When Zr3Nb3GeSi2 (P-62m) is calculated with PET-MAD-S 1.6 (machine-learned potential), the V/N is 18.3 Å3/atom.

We ran DFT (r2SCAN) on NiPO4 (I41md) and found that its V/N is 8.5 Å3/atom.

We ran MACE-MPA-0 (machine-learned potential) on PbAlO3 (Pm-3m) and found that its V/N is 11.3 Å3/atom.

We ran DFT (r2SCAN) on Ga2Ni3Sc (P63/mmc) and found that its V/N is 13.4 Å3/atom.

We ran hybrid DFT (HSE06) on Pt6Ni2Sr4Si7Ge (I-42m) and found that its V/N is 17.9 Å3/atom.

When In6NP4As (R3) is calculated with DFT (r2SCAN), the V/N is 24.1 Å3/atom.

When La2Rh2Ga (Cmce) is calculated with PET-OMat-S (machine-learned potential), the V/N is 22.4 Å3/atom.

We ran DFT (PBEsol) on NiFe4Mn (Amm2) and found that its V/N is 10.9 Å3/atom.

When ZrRuIr2 (P4/mmm) is calculated with DFT (PBEsol), the V/N is 15.1 Å3/atom.

When Hg2Zn3Se4Te (Cm) is calculated with PET-OMAD-S (machine-learned potential), the V/N is 26.0 Å3/atom.

We ran DFT (PBEsol) on Po2S3O (Pn-3m) and found that its V/N is 21.5 Å3/atom.

We ran DFT (PBEsol) on CdAg2GeTeS3 (P1) and found that its V/N is 24.2 Å3/atom.

When MgCd2S2Se (Cm) is calculated with DFT (r2SCAN), the V/N is 25.6 Å3/atom.

As measured, Cu2GeSe3 (Cc) has a volume of 21.48 Å³/atom (293 K, diffraction). When Cu2GeSe3 (Cc) is calculated with SevenNet-0+D3(BJ) (machine-learned potential), the V/N is 21.3 Å3/atom.

When WAu5Zn2 (Fmmm) is calculated with DFT (r2SCAN), the V/N is 16.5 Å3/atom.

When ZnSe (F-43m) is measured, the volume is 22.76 Å³/atom (diffraction). We ran DFT (PBEsol) on ZnSe (P42/mnm) and found that its V/N is 23.5 Å3/atom.

We ran MACE-MPA-0 (machine-learned potential) on Pd13Si2 (P-1) and found that its V/N is 15.1 Å3/atom.

We ran DFT (PBEsol) on ordered LaAs0.5Sb0.5 (P63/mmc) and found that its V/N is 31.5 Å3/atom.

When NbScSr2O6 (P21/c) is calculated with DFT (r2SCAN), the V/N is 13.1 Å3/atom.

Experimentally, WCaO4 (I41/a) has a volume of 13.04 Å³/atom (298 K, diffraction). We ran hybrid DFT (HSE06) on WCaO4 (I41/a) and found that its V/N is 13.2 Å3/atom.

When Ru2YAsP (Fmm2) is calculated with DFT (r2SCAN), the V/N is 16.5 Å3/atom.

When GaInNiFe4 (Cm) is calculated with PET-OMat-S (machine-learned potential), the V/N is 13.1 Å3/atom.

As measured, Bi4Te3 (R-3m) has a volume of 34.22 Å³/atom (diffraction). We ran PET-OMAD-S+D3(BJ) (machine-learned potential) on pilsenite (Bi4Te3) and found that its V/N is 31.7 Å3/atom.

We ran DFT (PBEsol) on TiTa2SiC4 (P3m1) and found that its V/N is 12.7 Å3/atom.